| compound | space group | case | functional | remark | result | measured |
|---|---|---|---|---|---|---|
| niobium sulfide NbS2 | R3m, No. 160 | two-dimensional crystal, 4 layers | r²SCAN | - | electronic density of states near the Fermi level (within about 0.2 eV) 0.654 states/eV per atom | - |
| In4AgLiSe6I2 | P1, No. 1 | - | SCAN0 | doubtful: it includes the strain energy of another functional's geometry | mixing enthalpy with respect to Cm AgIn2Se3I and Cm LiIn2Se3I -0.445 meV/atom | - |
| NaBiTi2O6 | P4mm | neutral O interstitial, 30-atom cell | TPSS | - | computed maximum bandgap in the neighbourhood of the Fermi energy 2.433 eV; computed energy gap between occupied and unoccupied states 2.433 eV | undoped Bi0.5Na0.5TiO3 (rhombohedral perovskite, R3c): band gap = 3.07 eV (powder, UV-vis absorption) |
| potassium tin telluride K2Sn3Te5 | C2/m, No. 12 | (100) face, 6.8 Å film | BEEF-vdW | doubtful: it includes the strain energy of another functional's geometry | surface energy γ 0.19 J/m2 | - |
| V7Al | R-3m | Ge substituting for Al, 1 in 4 | r²SCAN | - | ΔE_sub -0.38 eV | - |
| lead osmium oxide PbOsO3 | I4_1/amd, No. 141 | neutral V_Os, 40-atom cell | PBEsol | - | electronic density of states near the Fermi level (within about 0.4 eV) 0.583 states/eV per atom | - |
| Ta3Al2C | P4132 | Be substituting for Al, 6.25% Be | r2SCAN+rVV10 | - | computed energy gap between occupied and unoccupied states 0.000 eV | - |
| Mn3Co4Ni5 | Amm2 | neutral Mn-on-Co antisite (next to 2 Co, 4 Mn and 6 Ni), 24-atom cell | HSE06 | - | electronic density of states near the Fermi level (within about 0.4 eV) 0.282 states/eV per atom; spin polarization near the Fermi level -19.23 %; net spin magnetic moment per cell 45.89 Bohr magnetons; maximum local spin moment 3.784 Bohr magnetons | - |
| rock-salt UN | - | - | LDA | - | mean atomic volume 13.7 Å³ per atom | volume = 14.62 Å³/atom (diffraction) |
| cobalt chromium phosphide CoCrP2 | P2_1/m, No. 11 | - | MS-PBEl | doubtful: it includes the strain energy of another functional's geometry | ΔEf -0.46 eV/atom | - |
| MgAg3Zn3 intermetallic | - | thin film exposing the (0001) face, about 9 Å thick (on the ordered crystal's own axes), with Cu for the outermost Ag | HSE06 | doubtful | electronic density of states near the Fermi level (within about 0.2 eV) 0.419 states/eV per atom | - |
| SrAgBi intermetallic | P6_3mc, No. 186 | (11-20) face, 7.3 Å film | HISS | - | electron affinity χ 3.64 eV | - |
| BaSr2Pd2 | Cmc21 | (100) surface, 6.7 Å film | r²SCAN | - | electronic density of states near the Fermi level (within about 0.2 eV) 0.710 states/eV per atom | - |
| Au8AgZn5 intermetallic | I-4, No. 82 | Mg_Zn (site 1 of 2), 1 in 10 | r²SCAN | - | length of lattice vector a 7.817 angstrom; cell parameter along the c axis 7.938 angstrom; average of the 8 shortest interatomic distances from the doping site 2.709 angstrom; atomic volume change ΔΩ/Ω0 0.886 % | - |
| ScZr4Zn5 intermetallic | P4/mmm, No. 123 | - | r2SCAN+SOC | - | electronic density of states near the Fermi level (within about 0.4 eV) 0.595 states/eV per atom | - |
| ordered W0.375Mo0.625 | P4mm, No. 99 | - | r²SCAN | - | length of lattice vector a 4.466 angstrom; cell parameter along the c axis 6.314 angstrom | - |
| Ti2BN | Cmcm | neutral N vacancy, 32-atom cell, from the pure elements | PET-MAD-S 1.6 (machine-learned potential) | - | energy of formation 3.73 eV | - |
| tantalum vanadium oxide Ta2VO6 | P-31m, No. 162 | (11-20) face, 7.7 Å film | r²SCAN | - | net magnetization 0.26 μB per atom | - |
| PdIn | Pm-3m | Rh substituting for In, 12.5% Rh | MS0 | - | electronic density of states near the Fermi level (within about 0.4 eV) 0.381 states/eV per atom | - |
| CrAl | - | (110) film, about 11 Å thick | LDA | doubtful | net magnetization 0.21 μB per atom | - |
| cobalt gallium germanide Co3Ga2Ge2 | Immm, No. 71 | - | r²SCAN | - | length of lattice vector a 3.888 angstrom; lattice constant b 4.030 angstrom; cell parameter along the c axis 11.50 angstrom; mass per unit volume 8.504 g/cc; average nearest-neighbor distance 2.380 angstrom; shortest interatomic distance d_min 2.357 angstrom | - |
| Ba2AuCu intermetallic | Amm2, No. 38 | - | HSE03 | - | electronic density of states near the Fermi level (within about 0.2 eV) 0.656 states/eV per atom; avg. Fermi velocity vF 4.627 10⁵ m/s | - |
| vanadium hafnium niobium carbide VHf2NbC4 | C2/m, No. 12 | - | MACE-MPA-0 (machine-learned potential) | - | mean atomic volume 11.3 Å³ per atom | - |
| NbTi4CN4 | I4/mmm, No. 139 | neutral V_N (next to 6 Ti), 50-atom cell | PBEsol | - | electronic density of states near the Fermi level (within about 0.4 eV) 0.405 states/eV per atom | - |
| HCrO2 | Cc, No. 9 | neutral V_H, 32-atom cell, from the pure elements | PBEsol | doubtful: it relaxed to a cell whose proportions differ from the given one's by over 8% | energy of formation 1.09 eV | - |
| InBi2SbTe6 | - | thin film exposing the (010) face, about 10 Å thick (on the ordered crystal's own axes) | PBEsol | - | computed bandgap energy 0.00 eV | - |
| zinc cadmium telluride Zn2CdTe3 | Cmc2_1, No. 36 | neutral H_i, 36-atom cell | r²SCAN | - | maximum host-atom displacement 0.615 angstrom | - |
| V3Ga2 | P4/mbm | (100) surface, 9.8 Å film | PBEsol | - | electronic density of states near the Fermi level (within about 0.2 eV) 0.933 states/eV per atom | - |
| niobium nitride Nb3N | Pnma, No. 62 | - | vdW-DF-cx | - | electronic density of states near the Fermi level (within about 0.4 eV) 0.537 states/eV per atom | - |
| La2BiS | R-3m | - | PET-OMat-S (machine-learned potential) | without LO-TO splitting | highest Γ-point phonon frequency 210 cm⁻¹ | - |
| YScGa intermetallic | P4/nmm, No. 129 | - | PET-MAD-S 1.6 (machine-learned potential) | - | lowest zone-centre optic mode frequency (negative when imaginary) 106.3 cm⁻¹ | - |
| strontium hafnium telluride Sr2HfTe4 | Pbam, No. 55 | (100) face, 8.2 Å film | MVS | - | electron affinity χ 3.33 eV | - |